Relaxed structures from a DFT study of Fe on Te's site in TeO2 (P41212)

They can include metastable forms and reference structures, such as a clean host or a free molecule. Learned potentials proposed many of the starting structures, and made any amorphous part.

A periodic cell (FeO32Te15, charge -2, atomic moments summing to 3.9 μB), relaxed in r2SCAN with forces of up to 0.21 eV/Å left:
48
Lattice="-9.6885 0 0 0 -9.6885 0 -4.8443 -4.8443 7.7035" pbc="T T T"
Fe -9.186 -9.185 0
Te -9.567 -4.723 0.003
Te -4.697 -4.697 0.001
O -3.078 -6.026 0.503
O -8.089 -1.106 0.507
O -3.104 -1.139 0.519
O -8.07 -6.044 0.585
O -4.173 -8.413 1.386
O -9.039 -3.589 1.415
O -4.121 -3.58 1.392
O -9.057 -8.386 1.735
Te -2.535 -7.169 1.907
Te -7.489 -2.222 1.859
Te -2.521 -2.233 1.934
Te -7.547 -7.229 1.985
O -6.142 -10.323 2.443
O -10.851 -5.583 2.413
O -6.071 -5.499 2.402
O -11.049 -10.33 2.525
O -3.743 -11.465 3.304
O -8.588 -11.442 3.321
O -3.626 -6.596 3.315
O -8.417 -6.515 3.523
Te -4.987 -4.974 3.826
Te -9.818 -9.831 3.878
Te -4.998 -9.842 3.852
Te -9.803 -4.959 3.85
O -11.358 -3.572 4.181
O -6.62 -8.587 4.402
O -11.44 -8.469 4.389
O -6.599 -3.744 4.383
O -5.485 -6.204 5.181
O -5.48 -10.987 5.261
O -10.342 -10.914 5.304
O -10.428 -6.006 5.289
Te -12.074 -12.39 5.719
Te -7.067 -12.334 5.846
Te -12.012 -7.379 5.797
Te -7.077 -7.364 5.771
O -13.23 -4.212 5.968
O -13.257 -9.017 6.317
O -8.424 -8.965 6.314
O -8.435 -4.196 6.289
O -10.889 -12.913 7.119
O -5.951 -12.934 7.197
O -10.869 -7.922 7.201
O -5.983 -7.946 7.185
Te -9.57 -14.413 7.7

A periodic cell (FeO32Te15, atomic moments summing to 3.8 μB), relaxed in r2SCAN with forces of up to 0.27 eV/Å left:
48
Lattice="-9.6885 0 0 0 -9.6885 0 -4.8443 -4.8443 7.7035" pbc="T T T"
Te -4.692 -9.57 0.008
Fe -9.201 -9.202 -0.001
Te -4.699 -4.699 0.002
O -8.228 -1.05 0.442
O -7.996 -6.035 0.549
O -3.084 -6.032 0.5
O -3.132 -1.18 0.497
O -4.153 -8.433 1.41
O -9.031 -3.556 1.401
O -4.14 -3.6 1.418
O -8.984 -8.441 1.566
Te -7.532 -2.159 1.834
Te -2.55 -7.15 1.92
Te -2.558 -2.265 1.927
Te -7.386 -7.101 1.982
O -6.16 -10.321 2.425
O -10.919 -5.538 2.434
O -6.092 -5.51 2.436
O -11.028 -10.33 2.46
O -3.735 -11.46 3.315
O -8.584 -11.409 3.323
O -3.672 -6.616 3.328
O -8.483 -6.563 3.417
Te -9.859 -9.801 3.832
Te -5.01 -9.853 3.851
Te -9.818 -4.974 3.851
Te -4.958 -5.015 3.871
O -11.405 -3.637 4.287
O -6.614 -8.577 4.39
O -11.458 -8.513 4.378
O -6.564 -3.737 4.379
O -5.487 -6.181 5.245
O -5.478 -11.002 5.28
O -10.354 -10.934 5.268
O -10.382 -6.072 5.271
Te -11.944 -12.228 5.723
Te -11.992 -7.391 5.787
Te -7.11 -7.401 5.778
Te -7.004 -12.376 5.87
O -13.284 -4.138 6.137
O -13.276 -8.996 6.293
O -8.444 -8.985 6.289
O -8.4 -4.188 6.303
O -10.877 -12.838 7.155
O -6.023 -7.974 7.207
O -10.874 -7.928 7.206
O -5.894 -13.074 7.261
Te -14.413 -9.533 7.695

A periodic cell (FeO32Te15, charge +2), relaxed in r2SCAN with forces of up to 0.39 eV/Å left:
48
Lattice="-9.6885 0 0 0 -9.6885 0 -4.8443 -4.8443 7.7035" pbc="T T T"
Te -4.702 -9.56 0.022
Fe -9.295 -9.279 0.04
Te -4.674 -4.683 0
O -7.918 -5.963 0.49
O -3.078 -6.042 0.477
O -3.184 -1.186 0.483
O -8.576 -1.145 0.454
O -8.934 -8.379 1.371
O -4.151 -8.447 1.433
O -4.113 -3.605 1.439
O -9.052 -3.605 1.451
Te -2.545 -7.139 1.906
Te -7.289 -6.983 1.933
Te -2.578 -2.259 1.918
Te -7.636 -2.164 1.857
O -6.185 -10.4 2.416
O -10.987 -10.289 2.407
O -6.031 -5.487 2.384
O -10.988 -5.528 2.458
O -3.699 -11.446 3.345
O -3.683 -6.639 3.321
O -8.474 -6.55 3.322
O -8.612 -11.428 3.381
Te -9.899 -9.747 3.828
Te -5.048 -9.891 3.854
Te -4.895 -5.056 3.868
Te -9.848 -5.004 3.858
O -6.58 -3.794 4.341
O -6.627 -8.58 4.359
O -11.493 -8.534 4.361
O -11.448 -3.696 4.422
O -10.339 -6.175 5.245
O -5.455 -6.194 5.235
O -5.535 -11.052 5.281
O -10.377 -10.895 5.278
Te -11.863 -12.157 5.779
Te -11.975 -7.396 5.79
Te -7.115 -7.428 5.768
Te -6.993 -12.494 5.861
O -13.303 -8.979 6.272
O -8.447 -8.974 6.261
O -8.477 -4.181 6.25
O -13.274 -4.043 6.386
O -10.817 -12.737 7.226
O -6.038 -7.999 7.22
O -10.887 -7.942 7.22
O -6.024 -13.496 7.274
Te -14.425 -9.521 7.68

A periodic cell (FeO32Te15, charge +2, atomic moments summing to 3.6 μB), relaxed in r2SCAN with forces of up to 0.17 eV/Å left:
48
Lattice="-9.6885 0 0 0 -9.6885 0 -4.8443 -4.8443 7.7035" pbc="T T T"
Te -4.714 -9.541 0.007
Te -4.656 -4.655 0.001
O -3.128 -6.052 0.474
O -7.898 -5.972 0.51
O -3.167 -1.185 0.47
O -8.405 -1.139 0.474
O -8.935 -8.433 1.355
O -4.146 -8.449 1.433
O -9.046 -3.603 1.445
O -4.064 -3.611 1.442
Te -2.569 -7.133 1.928
Te -7.59 -2.192 1.854
Te -2.551 -2.22 1.915
Te -7.277 -7.008 1.956
O -6.185 -10.363 2.416
O -10.984 -10.299 2.397
O -10.966 -5.537 2.441
O -6.039 -5.475 2.425
O -3.683 -11.402 3.329
O -8.483 -6.58 3.332
O -8.61 -11.415 3.357
O -3.688 -6.616 3.352
Te -9.848 -9.774 3.805
Te -5.049 -9.892 3.852
Te -9.841 -4.998 3.851
Te -4.931 -5.004 3.9
O -6.571 -3.765 4.347
O -11.458 -8.53 4.353
O -6.558 -8.525 4.376
O -11.423 -3.639 4.369
O -5.52 -11.027 5.288
O -10.319 -10.882 5.279
O -10.381 -6.12 5.264
O -5.456 -6.138 5.309
Te -11.851 -12.122 5.746
Te -11.976 -7.413 5.777
Te -7.064 -7.395 5.791
Te -7.038 -12.434 5.851
O -13.294 -8.989 6.271
O -8.457 -8.907 6.264
O -8.447 -4.203 6.26
O -13.275 -4.092 6.347
O -5.981 -13.247 7.229
O -10.815 -12.742 7.192
O -10.897 -7.97 7.232
O -6.029 -8.01 7.236
Fe -14.155 -14.156 7.703
Te -14.385 -9.557 7.697

A periodic cell (FeO32Te15, charge +4), relaxed in r2SCAN with forces of up to 0.34 eV/Å left:
48
Lattice="-9.6885 0 0 0 -9.6885 0 -4.8443 -4.8443 7.7035" pbc="T T T"
Te -9.507 -4.698 0.045
Te -4.715 -4.71 0.057
O -8.235 -1.287 0.403
O -3.125 -5.991 0.481
O -3.148 -1.223 0.51
O -7.905 -6.021 0.602
O -9.412 -8.71 0.82
O -4.163 -8.41 1.491
O -8.942 -3.607 1.513
O -4.246 -3.665 1.553
Te -7.4 -2.292 1.85
Te -2.634 -7.04 1.952
Te -2.601 -2.28 1.982
Te -7.313 -7.045 2.057
O -6.225 -10.297 2.384
O -11.039 -5.439 2.442
O -11.006 -10.409 2.469
O -6.144 -5.609 2.671
O -8.7 -6.727 3.272
O -3.772 -11.433 3.378
O -3.728 -6.49 3.425
O -8.392 -11.539 3.488
Te -5.034 -9.822 3.787
Te -9.984 -9.675 3.828
Te -9.846 -5.031 3.834
Te -4.893 -4.889 3.928
O -6.612 -3.627 4.198
O -11.492 -8.532 4.341
O -11.281 -3.514 4.316
O -6.515 -8.331 4.397
O -5.759 -10.923 5.182
Te -7.446 -12.032 5.282
O -10.308 -10.825 5.316
O -10.415 -6.114 5.263
O -5.337 -5.726 5.672
Te -11.805 -12.121 5.756
Te -11.97 -7.413 5.825
Te -7.173 -7.466 5.935
O -13.03 -4.334 6.033
O -13.222 -9.054 6.323
O -8.423 -8.968 6.318
O -8.234 -4.048 6.325
Fe -14.08 -5.023 7.116
O -10.78 -12.738 7.189
O -10.82 -7.923 7.218
O -5.962 -7.977 7.284
O -5.589 -13.488 7.601
Te -9.427 -14.32 7.678

A periodic cell (FeO32Te15, charge +4, atomic moments summing to 1.9 μB), relaxed in r2SCAN with forces of up to 0.27 eV/Å left:
48
Lattice="-9.6885 0 0 0 -9.6885 0 -4.8443 -4.8443 7.7035" pbc="T T T"
Te -4.715 -9.491 0.004
Fe -9.307 -9.309 0
Te -4.625 -4.624 -0.001
O -3.172 -6.076 0.447
O -7.904 -5.969 0.502
O -8.494 -1.16 0.476
O -3.212 -1.185 0.452
O -8.933 -8.418 1.337
O -4.143 -8.462 1.462
O -9.018 -3.622 1.472
O -4 -3.628 1.461
Te -2.571 -7.112 1.932
Te -7.629 -2.165 1.861
Te -2.558 -2.172 1.916
Te -7.28 -7 1.966
O -6.188 -10.401 2.402
O -10.963 -10.319 2.383
O -10.959 -5.558 2.422
O -6.019 -5.48 2.391
O -8.611 -11.419 3.388
O -3.666 -11.373 3.351
O -8.465 -6.578 3.365
O -3.666 -6.602 3.376
Te -9.855 -9.772 3.82
Te -5.071 -9.914 3.853
Te -9.848 -5.003 3.851
Te -4.929 -5.011 3.883
O -11.446 -8.509 4.327
O -6.574 -3.765 4.316
O -11.421 -3.621 4.339
O -6.527 -8.507 4.354
O -5.558 -11.03 5.304
O -10.325 -10.861 5.312
O -10.402 -6.113 5.282
O -5.475 -6.117 5.322
Te -11.845 -12.123 5.737
Te -7.01 -12.473 5.843
Te -11.957 -7.416 5.772
Te -7.017 -7.4 5.79
O -13.306 -8.987 6.242
O -8.472 -8.844 6.242
O -8.466 -4.174 6.233
O -13.258 -4.091 6.368
O -6.001 -13.337 7.227
O -10.812 -12.745 7.202
O -6.029 -8.054 7.254
O -10.92 -8.016 7.257
Te -14.337 -9.557 7.7

A periodic cell (FeO32Te15, charge -4, atomic moments summing to 2.2 μB), relaxed in r2SCAN with forces of up to 0.16 eV/Å left:
48
Lattice="-9.6885 0 0 0 -9.6885 0 -4.8443 -4.8443 7.7035" pbc="T T T"
Fe -8.887 -8.888 0.003
Te -9.632 -4.674 0.017
Te -4.734 -4.734 0.001
O -3.114 -6.068 0.508
O -8.027 -1.069 0.542
O -3.053 -1.179 0.572
O -8.131 -5.811 0.731
O -4.161 -8.478 1.393
O -4.127 -3.6 1.368
O -9.178 -3.453 1.391
O -9.333 -8.422 1.818
Te -7.726 -7.375 1.798
Te -2.509 -7.197 1.904
Te -7.517 -2.232 1.873
Te -2.512 -2.281 1.997
O -5.975 -5.513 2.311
O -10.873 -5.606 2.386
O -6.153 -10.35 2.456
O -11.093 -10.392 2.627
O -3.809 -11.494 3.289
O -3.594 -6.627 3.321
O -8.583 -11.417 3.359
O -8.511 -6.534 3.495
Te -4.976 -4.993 3.762
Te -9.839 -9.822 3.944
Te -5.003 -9.845 3.852
Te -9.81 -4.978 3.851
O -11.374 -3.657 4.205
O -6.57 -3.733 4.346
O -6.648 -8.65 4.415
O -11.468 -8.434 4.387
O -5.549 -6.242 5.082
O -5.506 -10.992 5.251
O -10.449 -6.024 5.324
O -10.364 -10.822 5.395
Te -7.122 -7.354 5.709
Te -7.074 -12.358 5.832
Te -12.04 -7.35 5.804
Te -12.208 -12.566 5.887
O -13.254 -4.483 5.894
O -13.321 -9.002 6.312
O -8.442 -8.972 6.339
O -8.295 -4.332 6.315
O -10.661 -12.977 6.975
O -6.022 -7.894 7.134
O -5.909 -12.867 7.162
O -10.911 -7.956 7.2
Te -9.518 -14.476 7.687

A periodic cell (FeO32Te15, charge -3, atomic moments summing to 3.1 μB), relaxed in r2SCAN with forces of up to 0.17 eV/Å left:
48
Lattice="-9.6885 0 0 0 -9.6885 0 -4.8443 -4.8443 7.7035" pbc="T T T"
Fe -8.995 -8.983 0.024
Te -9.613 -4.699 0.012
Te -4.728 -4.725 0.01
O -3.107 -6.044 0.512
O -8.023 -1.093 0.538
O -3.095 -1.172 0.551
O -8.11 -5.918 0.66
O -4.181 -8.446 1.384
O -4.145 -3.601 1.393
O -9.117 -3.518 1.399
O -9.34 -8.322 1.804
Te -7.697 -7.353 1.859
Te -2.526 -7.19 1.901
Te -7.505 -2.238 1.878
Te -2.52 -2.267 1.97
O -6.012 -5.553 2.346
O -10.862 -5.6 2.395
O -6.146 -10.347 2.457
O -11.09 -10.362 2.57
O -3.777 -11.488 3.308
O -8.595 -11.432 3.342
O -3.6 -6.616 3.327
O -8.457 -6.515 3.512
Te -9.784 -4.997 3.838
Te -4.991 -5.017 3.781
Te -9.859 -9.838 3.919
Te -5.001 -9.847 3.859
O -11.368 -3.589 4.165
O -6.644 -8.635 4.413
O -11.458 -8.45 4.391
O -6.596 -3.757 4.361
O -5.518 -6.241 5.139
O -5.499 -11 5.255
O -10.394 -10.88 5.345
O -10.446 -6.011 5.303
Te -7.11 -7.365 5.737
Te -12.121 -12.509 5.766
Te -7.081 -12.356 5.828
Te -12.032 -7.362 5.806
O -13.146 -4.418 5.951
O -13.299 -9.013 6.317
O -8.453 -8.982 6.327
O -8.362 -4.278 6.303
O -10.76 -12.942 7.032
O -5.943 -12.884 7.176
O -10.896 -7.94 7.205
O -6.02 -7.926 7.163
Te -9.546 -14.453 7.69

A periodic cell (FeO32Te15, charge -1, atomic moments summing to 4.8 μB), relaxed in r2SCAN with forces of up to 0.27 eV/Å left:
48
Lattice="-9.6885 0 0 0 -9.6885 0 -4.8443 -4.8443 7.7035" pbc="T T T"
Te -4.733 -9.556 0
Te -9.555 -4.732 -0.001
Te -4.69 -4.689 0.001
O -7.979 -6.005 0.546
O -3.08 -6.026 0.5
O -8.237 -1.182 0.484
O -3.12 -1.148 0.5
O -4.167 -8.421 1.394
O -9.051 -3.625 1.444
O -4.116 -3.58 1.403
O -8.906 -8.371 1.543
Te -2.556 -7.154 1.922
Te -7.53 -2.247 1.85
Te -2.536 -2.242 1.919
Te -7.425 -7.143 1.964
O -10.996 -10.312 2.448
O -6.168 -10.34 2.435
O -10.899 -5.566 2.428
O -6.061 -5.458 2.43
O -3.718 -11.451 3.308
O -8.594 -11.447 3.326
O -3.666 -6.599 3.326
O -8.442 -6.54 3.446
Te -9.812 -9.814 3.836
Te -5.02 -9.864 3.853
Te -9.816 -4.973 3.85
Te -4.971 -4.967 3.868
O -11.382 -3.598 4.257
O -6.606 -8.562 4.397
O -11.443 -8.508 4.38
O -6.603 -3.749 4.379
O -5.496 -11.012 5.271
O -10.302 -10.904 5.275
O -5.469 -6.152 5.258
O -10.409 -6.055 5.274
Te -11.987 -12.27 5.738
Te -11.998 -7.398 5.784
Te -7.088 -7.38 5.786
Te -7.092 -12.373 5.855
O -13.215 -4.062 6.159
O -13.266 -9.01 6.309
O -8.426 -8.96 6.302
O -8.469 -4.207 6.26
O -6.026 -13.081 7.219
O -10.85 -12.823 7.158
O -5.994 -7.964 7.206
O -10.872 -7.924 7.206
Fe -14.12 -14.121 7.703

A periodic cell (FeO32Te15, charge +1, atomic moments summing to 2.8 μB), relaxed in r2SCAN with forces of up to 0.20 eV/Å left:
48
Lattice="-9.6885 0 0 0 -9.6885 0 -4.8443 -4.8443 7.7035" pbc="T T T"
Te -4.692 -9.565 0.01
Fe -9.311 -9.312 0.001
Te -4.678 -4.679 0
O -7.917 -5.98 0.529
O -3.077 -6.025 0.487
O -3.153 -1.184 0.491
O -8.382 -1.132 0.467
O -8.936 -8.451 1.372
O -4.149 -8.43 1.411
O -9.048 -3.584 1.435
O -4.126 -3.597 1.435
Te -2.561 -7.136 1.918
Te -2.565 -2.264 1.923
Te -7.562 -2.19 1.853
Te -7.278 -7.008 1.961
O -11.002 -10.3 2.418
O -6.175 -10.345 2.42
O -10.962 -5.519 2.449
O -6.055 -5.474 2.442
O -8.595 -11.404 3.344
O -3.705 -11.449 3.335
O -8.493 -6.584 3.331
O -3.692 -6.614 3.33
Te -9.855 -9.769 3.8
Te -5.027 -9.871 3.853
Te -9.833 -4.989 3.852
Te -4.925 -5.011 3.903
O -11.457 -8.535 4.374
O -6.603 -8.547 4.37
O -6.559 -3.751 4.359
O -11.428 -3.648 4.373
O -5.502 -11.018 5.287
O -10.319 -10.899 5.261
O -5.456 -6.155 5.286
O -10.362 -6.117 5.256
Te -11.852 -12.121 5.742
Te -11.978 -7.404 5.787
Te -7.109 -7.407 5.781
Te -7.034 -12.408 5.851
O -13.274 -8.992 6.293
O -8.44 -8.97 6.268
O -8.43 -4.204 6.27
O -13.295 -4.091 6.333
O -5.977 -13.227 7.237
O -10.824 -12.759 7.175
O -6.028 -7.994 7.213
O -10.869 -7.921 7.217
Te -14.41 -9.533 7.694

A periodic cell (FeO32Te15, charge +3, atomic moments summing to 1.1 μB), relaxed in r2SCAN with forces of up to 0.67 eV/Å left:
48
Lattice="-9.6885 0 0 0 -9.6885 0 -4.8443 -4.8443 7.7035" pbc="T T T"
Te -4.693 -4.691 0.039
Te -9.485 -4.702 0.061
O -8.112 -1.254 0.438
O -3.134 -5.988 0.511
O -3.068 -1.141 0.495
O -7.88 -6.009 0.618
O -9.613 -8.564 0.678
O -4.16 -3.554 1.427
O -4.176 -8.395 1.483
O -8.947 -3.583 1.513
Te -7.353 -2.321 1.84
Te -2.563 -2.244 1.937
Te -2.623 -7.061 1.962
Te -7.267 -7.013 2.097
O -10.895 -10.358 2.445
O -6.193 -10.311 2.369
O -11.057 -5.423 2.454
O -6.161 -5.576 2.748
O -8.74 -6.744 3.235
O -3.735 -11.384 3.329
O -3.714 -6.56 3.442
O -8.313 -11.609 3.524
Te -5.004 -9.802 3.756
Te -9.851 -5.024 3.84
Te -9.981 -9.682 3.912
Te -4.808 -4.907 4.009
O -11.518 -8.543 4.355
O -6.537 -8.317 4.368
O -6.507 -3.688 4.415
O -11.325 -3.586 4.367
O -5.718 -10.887 5.149
Te -7.4 -12.027 5.312
O -10.348 -10.872 5.33
O -10.402 -6.138 5.258
O -5.266 -5.919 5.626
Te -11.919 -12.221 5.804
Te -11.974 -7.385 5.825
Te -7.174 -7.46 5.912
O -13.158 -4.31 5.96
O -13.231 -9.011 6.346
O -8.411 -8.997 6.271
O -8.343 -4.035 6.317
O -10.84 -12.767 7.23
O -10.814 -7.925 7.196
Fe -14.175 -5.145 7.155
O -6.004 -8.013 7.285
O -5.713 -13.372 7.465
Te -9.489 -14.317 7.681

A periodic cell (FeO32Te15, charge +3, atomic moments summing to 2.8 μB), relaxed in r2SCAN with forces of up to 0.14 eV/Å left:
48
Lattice="-9.6885 0 0 0 -9.6885 0 -4.8443 -4.8443 7.7035" pbc="T T T"
Te -4.741 -9.523 0.011
Fe -9.334 -9.329 0.005
Te -4.65 -4.649 0.003
O -3.157 -6.078 0.449
O -3.194 -1.185 0.444
O -7.898 -5.969 0.499
O -8.464 -1.175 0.472
O -8.966 -8.418 1.348
O -4.152 -8.468 1.451
O -9.037 -3.638 1.464
O -4.04 -3.628 1.452
Te -2.578 -7.135 1.924
Te -7.644 -2.197 1.858
Te -2.569 -2.198 1.897
Te -7.287 -7.013 1.95
O -6.189 -10.416 2.406
O -10.987 -10.312 2.378
O -10.972 -5.559 2.431
O -6.034 -5.488 2.408
O -3.678 -11.376 3.334
O -8.473 -6.584 3.347
O -8.624 -11.433 3.38
O -3.685 -6.615 3.361
Te -9.866 -9.777 3.806
Te -5.082 -9.931 3.855
Te -9.854 -5.01 3.854
Te -4.932 -5.024 3.898
O -11.462 -8.536 4.344
O -6.592 -3.789 4.328
O -6.535 -8.536 4.375
O -11.435 -3.642 4.365
O -5.564 -11.045 5.3
O -10.334 -10.885 5.291
O -5.468 -6.155 5.317
O -10.398 -6.136 5.272
Te -7.042 -12.492 5.847
Te -11.861 -12.132 5.752
Te -11.979 -7.424 5.778
Te -7.044 -7.416 5.802
O -8.493 -4.187 6.239
O -13.319 -8.992 6.252
O -8.479 -8.881 6.253
O -13.279 -4.111 6.36
O -6.034 -13.324 7.238
O -10.822 -12.74 7.208
O -10.928 -8.006 7.256
O -6.037 -8.034 7.262
Te -14.371 -9.581 7.695

A periodic cell (FeO32Te15, charge +6), relaxed in r2SCAN with forces of up to 0.46 eV/Å left:
48
Lattice="-9.6885 0 0 0 -9.6885 0 -4.8443 -4.8443 7.7035" pbc="T T T"
O -0.761 -9.261 0.074
Te -4.684 -4.809 0.11
Te -9.533 -4.561 0.176
O -3.053 -6.027 0.448
O -8.022 -6.036 0.538
O -3.241 -1.226 0.627
O -9.228 -9.118 0.722
O -4.114 -8.362 1.462
O -8.931 -3.586 1.691
O -4.327 -3.903 1.804
Te -2.536 -7.11 1.896
Te -7.472 -7.105 1.972
Te -2.512 -2.167 2.097
Te -7.248 -2.378 2.27
O -11.089 -5.376 2.418
O -6.234 -5.686 2.535
O -6.124 -10.416 2.567
O -10.985 -10.349 2.564
O -8.83 -6.754 3.221
O -3.668 -6.518 3.352
O -3.69 -11.404 3.508
Te -4.85 -5.002 3.628
O -8.449 -11.401 3.661
Te -9.931 -5.044 3.846
Te -9.927 -9.608 3.894
O -6.703 -3.385 3.915
Te -4.995 -9.812 3.971
O -11.245 -3.438 4.308
O -11.548 -8.505 4.408
O -6.543 -8.442 4.522
O -10.684 -6.088 5.297
Te -7.449 -11.949 5.428
O -5.684 -10.964 5.353
O -10.277 -10.736 5.403
O -5.327 -5.839 5.372
O -3.888 -3.858 5.584
Te -11.789 -12.035 5.748
Te -11.873 -7.488 5.988
Te -7.13 -7.422 5.992
O -8.154 -4.023 6.298
O -13.226 -8.843 6.393
O -8.377 -8.909 6.493
Fe -4.393 -4.966 6.663
O -12.786 -6.105 6.965
O -10.847 -12.788 7.165
O -10.754 -7.935 7.377
O -5.909 -7.8 7.386
Te -9.392 -14.301 7.68

A periodic cell (FeO32Te15, charge +6, atomic moments summing to 3.6 μB), relaxed in r2SCAN with forces of up to 0.20 eV/Å left:
48
Lattice="-9.6885 0 0 0 -9.6885 0 -4.8443 -4.8443 7.7035" pbc="T T T"
Te -4.738 -9.521 0
Fe -9.304 -9.301 0.002
Te -4.567 -4.568 0.001
O -7.845 -5.922 0.422
O -3.152 -1.144 0.382
O -3.262 -6.081 0.469
O -8.548 -1.185 0.473
O -8.93 -8.377 1.328
O -4.153 -8.523 1.507
O -9.017 -3.69 1.517
O -4.012 -3.552 1.466
Te -7.268 -6.93 1.909
Te -7.697 -2.186 1.865
Te -2.534 -2.101 1.871
Te -2.653 -7.16 1.95
O -10.939 -10.291 2.348
O -5.97 -5.462 2.342
O -6.222 -10.42 2.4
O -11.005 -5.59 2.424
O -3.654 -11.259 3.33
O -8.442 -6.432 3.331
O -8.648 -11.436 3.409
O -3.693 -6.648 3.428
Te -9.842 -9.766 3.817
Te -5.131 -9.975 3.851
Te -9.914 -5.071 3.853
Te -4.923 -4.997 3.888
O -11.494 -8.536 4.276
O -6.592 -3.801 4.294
O -6.415 -8.498 4.372
O -11.276 -3.6 4.373
O -5.575 -11.065 5.304
O -10.433 -6.162 5.282
O -10.308 -10.814 5.363
O -5.449 -6.093 5.357
Te -7.032 -12.539 5.838
Te -11.773 -12.114 5.795
Te -12.004 -7.499 5.757
Te -6.946 -7.379 5.832
O -13.368 -8.999 6.195
O -8.397 -8.856 6.238
O -8.534 -4.174 6.184
O -13.223 -4.084 6.38
O -6.032 -13.388 7.232
O -10.926 -8.109 7.238
O -10.765 -12.689 7.281
O -5.988 -7.998 7.321
Te -14.365 -9.584 7.701

A periodic cell (FeO32Te15, charge +5, atomic moments summing to 1.1 μB), relaxed in r2SCAN with forces of up to 0.56 eV/Å left:
48
Lattice="-9.6885 0 0 0 -9.6885 0 -4.8443 -4.8443 7.7035" pbc="T T T"
Te -4.662 -4.742 0.037
O -0.973 -9.006 0.126
Te -9.502 -4.568 0.151
O -3.06 -6.047 0.465
O -3.165 -1.193 0.545
O -7.966 -5.985 0.616
O -9.53 -8.975 0.804
O -4.133 -8.385 1.478
O -4.196 -3.71 1.542
O -8.946 -3.502 1.624
Te -2.542 -7.12 1.909
Te -2.581 -2.247 2.008
Te -7.36 -7.021 2.059
Te -7.172 -2.515 2.311
O -11.066 -5.401 2.416
O -6.179 -10.442 2.53
O -11.051 -10.38 2.56
O -6.149 -5.589 2.615
O -8.743 -6.707 3.284
O -3.782 -11.476 3.409
O -3.644 -6.57 3.402
O -8.446 -11.454 3.598
Te -9.934 -5.002 3.846
Te -4.73 -4.984 3.764
Te -4.991 -9.86 3.899
Te -9.966 -9.669 3.877
O -6.728 -3.422 4.05
O -11.346 -3.527 4.32
O -11.527 -8.523 4.372
O -6.497 -8.378 4.405
O -5.743 -10.923 5.309
O -10.623 -6.07 5.279
Te -7.515 -11.909 5.431
O -10.274 -10.821 5.362
O -5.245 -5.892 5.396
Te -11.864 -12.121 5.768
Te -11.89 -7.455 5.93
Te -7.139 -7.459 5.91
O -3.825 -3.834 5.957
O -8.316 -9.008 6.336
O -8.193 -3.999 6.31
O -13.188 -8.89 6.398
Fe -4.443 -5.104 6.861
O -12.742 -6.126 7.117
O -10.838 -12.78 7.175
O -10.692 -7.922 7.249
O -5.902 -7.819 7.303
Te -9.413 -14.303 7.678

A periodic cell (FeO32Te15, charge +5, atomic moments summing to 4.5 μB), relaxed in r2SCAN with forces of up to 0.41 eV/Å left:
48
Lattice="-9.6885 0 0 0 -9.6885 0 -4.8443 -4.8443 7.7035" pbc="T T T"
O -0.925 -8.822 0.006
Te -4.688 -4.746 0.061
Te -9.523 -4.588 0.163
O -3.064 -6.013 0.462
O -8.04 -6.046 0.639
O -3.144 -1.166 0.552
O -9.511 -8.961 0.703
O -4.146 -8.37 1.449
O -4.26 -3.745 1.607
O -8.936 -3.544 1.647
Te -2.568 -7.105 1.896
Te -2.537 -2.201 2.014
Te -7.369 -7.04 2.086
Te -7.184 -2.501 2.266
O -11.042 -5.432 2.437
O -10.961 -10.387 2.503
O -6.158 -10.445 2.516
O -6.162 -5.58 2.584
O -3.717 -11.413 3.426
O -8.707 -6.709 3.355
O -3.698 -6.544 3.355
O -8.417 -11.477 3.616
Te -4.745 -4.947 3.719
Te -4.994 -9.835 3.9
Te -9.964 -9.639 3.886
Te -9.916 -4.993 3.864
O -6.691 -3.43 4.006
O -11.314 -3.479 4.284
O -11.483 -8.54 4.39
O -6.523 -8.391 4.427
O -5.709 -10.932 5.296
O -10.6 -6.012 5.333
Te -7.486 -11.936 5.388
O -10.275 -10.823 5.357
O -5.308 -5.86 5.402
Te -11.839 -12.103 5.752
Te -7.167 -7.457 5.927
Te -11.939 -7.432 5.941
O -13.38 -4.018 5.894
O -8.238 -4.014 6.26
O -8.35 -8.986 6.368
O -13.197 -8.941 6.419
Fe -4.452 -5.184 6.837
O -10.842 -12.787 7.169
O -10.731 -7.925 7.258
O -5.902 -7.806 7.3
O -12.872 -6.223 7.41
Te -9.431 -14.303 7.66

A periodic cell (FeO32Te15, charge +4), relaxed in r2SCAN with forces of up to 0.41 eV/Å left:
48
Lattice="-9.6885 0 0 0 -9.6885 0 -4.8443 -4.8443 7.7035" pbc="T T T"
Te -9.522 -4.614 0.04
Te -4.865 -4.735 0.118
O -3.093 -1.07 0.333
O -7.892 -5.906 0.526
O -3.183 -5.812 0.454
O -8.116 -1.122 0.646
Fe -9.405 -9.699 1.051
O -4.183 -8.285 1.265
O -4.207 -3.458 1.34
O -8.965 -3.471 1.452
Te -2.592 -2.283 1.673
O -8.885 -8.319 1.752
Te -2.578 -7.049 1.772
Te -7.235 -6.959 1.931
Te -7.266 -2.34 1.928
O -10.568 -10.405 1.969
O -6.029 -10.362 2.274
O -10.86 -5.565 2.346
O -5.833 -5.445 2.296
O -3.432 -11.213 3.176
O -3.573 -6.575 3.295
O -8.251 -6.37 3.396
O -8.123 -11.574 3.634
Te -4.961 -9.826 3.743
Te -9.861 -5.007 3.849
Te -4.819 -5.012 3.851
O -6.554 -3.934 4.287
Te -9.675 -9.535 4.401
O -6.661 -8.658 4.393
O -11.618 -3.885 4.479
O -11.39 -8.684 4.571
O -5.458 -11.164 4.985
O -5.337 -6.31 5.128
O -10.315 -11.139 5.197
O -10.306 -6.297 5.154
Te -7.186 -12.229 5.357
Te -11.927 -12.16 5.657
Te -6.955 -7.278 5.655
Te -12.012 -7.34 5.831
O -8.84 -9.063 6.099
O -8.586 -4.031 6.084
O -13.318 -8.907 6.272
O -5.045 -14.091 7.147
O -6.053 -13.22 7.184
O -11.101 -12.84 7.189
O -6.109 -7.973 7.199
O -10.992 -7.828 7.33
Te -9.549 -14.332 7.596
